Computed values

At the r²SCAN level, CsPbInCl6 (P312) shows a mean atomic volume of 37.3 Å³ per atom. At the r²SCAN level, platinum cobalt oxide (PtCoO2) (No. 166) (+1.5% shear deformation between [1-100] and [11-20]) shows a resistivity ρ at 300 K of 3.5 μΩ-cm. As measured, unstrained PtCoO2 (delafossite 3R, R-3m) has a resistivity of 1.8 μΩ cm (single crystal, in the basal plane, 295 K, electrical transport). According to LDA, SrAg2S2 (P-3m1) has a calculated minimum direct band gap of 0.647 eV. At the r²SCAN level, rubidium barium cadmium oxide (Rb2BaCd2O4) (No. 12) (remark: doubtful) shows a directional harmonic mean hole mass ⟨1/mh*⟩⁻¹ of 2.133 m_e.